{"compound": "Li3SiBO5", "space_group": "P21", "method": "HSE06", "calculated band gap Eg [eV]": 8.14}
{"compound": "Mn5As2O12", "space_group": "#148", "method": "r2SCAN", "calculated direct gap Eg^dir [eV]": 0.94}
{"compound": "TlAs2O6", "space_group": "P-31m", "method": "r²SCAN+rVV10", "theoretical density [g/cc]": 6.63, "energy above the convex hull of competing phases [meV/atom]": -48, "cohesion energy [eV atom⁻¹]": 4.14}
{"compound": "rubidium auride (RbAu)", "space_group": "#63", "method": "PBE", "volume per atom [A^3/atom]": 37.9, "lab value": "RbAu (Pm-3m): volume 34.64 Å³/atom (diffraction)"}
{"compound": "HgAl2Te4", "space_group": "#12", "method": "HSE06", "calculated direct gap Eg^dir [eV]": 2.01}
{"compound": "Eu3O4Br", "space_group": "#63", "method": "PBE", "highest magnetic moment on any atom [μ_B]": 6.15, "magnetization [T]": 1.52, "Fermi-level spin polarization magnitude [%]": 100, "energy gain of the FM state over the most stable alternative spin configuration [meV per magnetic atom]": 43}
{"compound": "ZnPdF6", "space_group": "#148", "method": "r²SCAN+rVV10", "F2 release energy [eV per molecule]": 3.15, "first-step weight loss due to F2 release [%]": 6.6}
{"compound": "CaCuF4", "space_group": "#140", "method": "PBE", "ΔHf [eV atom⁻¹]": -2.73}
{"compound": "KCu4S4", "space_group": "#44", "method": "r2SCAN", "ΔHf [eV atom⁻¹]": -0.45}
{"compound": "V2Co10PdPt3", "space_group": "#25", "method": "r2SCAN", "total magnetic moment per atom [Bohr magnetons per atom]": 0.93}
{"compound": "RbGe3AsS5", "space_group": "#5", "method": "r²SCAN+rVV10", "volume per atom [A^3/atom]": 25.0}
{"compound": "NaVO3", "space_group": "R-3", "method": "r2SCAN", "volume per atom [A^3/atom]": 11.3, "lab value": "NaVO3 (Cc): volume 13.74 Å³/atom (diffraction)"}
{"compound": "H3Cl3O2", "space_group": "#8", "method": "r²SCAN+D4", "theoretical density [g/cc]": 1.68}
{"compound": "MnCr2O2F4", "space_group": "#136", "method": "r²SCAN+U", "highest magnetic moment on any atom [μ_B]": 4.14, "magnetization [T]": 0.00, "energy gain of the FM state over the most stable alternative spin configuration [meV per magnetic atom]": -18}
{"compound": "Li6BeSi2", "space_group": "#166", "method": "PBE", "theoretical density [g/cc]": 1.27, "energy above the convex hull of competing phases [meV/atom]": 57, "cohesion energy [eV atom⁻¹]": 2.68, "electronic DOS g(EF) [per eV per atom]": 0.26}
{"compound": "tetravanadium heptoxide (V4O7)", "space_group": "#160", "method": "PBE", "theoretical density [g/cc]": 3.79, "energy above the convex hull of competing phases [meV/atom]": 68, "cohesion energy [eV atom⁻¹]": 6.21, "electronic DOS g(EF) [per eV per atom]": 0.22, "lab value": "V4O7 (triclinic, P-1): cohesive energy 6.0567 eV per atom (0 K)"}